{"formula": "delafossite copper scandium oxide", "sg": "R-3m", "observed": "optical gap 3.88 eV (3-layer polytype, powder, UV-vis absorption spectra)", "xc": "r2SCANh", "calculated band gap E_g [eV]": 3.28}
{"formula": "PrMg5Pt4", "sg": "Amm2", "xc": "r2SCAN", "remark": "4f levels left out", "calculated band gap E_g [eV]": 0.00}
{"formula": "kalininite (zinc thiochromite)", "xc": "PBE", "calculated band gap E_g [eV]": 0.85}
{"formula": "CsK2Sc(PO4)2", "sg": "P-3m1", "xc": "DD-r2SCANH with spin-orbit coupling", "calculated band gap E_g [eV]": 8.38}
{"formula": "K2NiPt2Se4", "sg": "Fmmm", "xc": "r2SCAN+rVV10", "calculated band gap E_g [eV]": 0.60}
{"formula": "K2MnBr6", "sg": "Fm-3m", "xc": "r2SCAN+U", "calculated band gap E_g [eV]": 0.45}
{"formula": "K3As7", "sg": "P-3", "xc": "HSE06", "calculated band gap E_g [eV]": 2.35}
{"formula": "Ca2MnCo3Si4", "sg": "C222", "xc": "r2SCAN", "calculated band gap E_g [eV]": 0.00}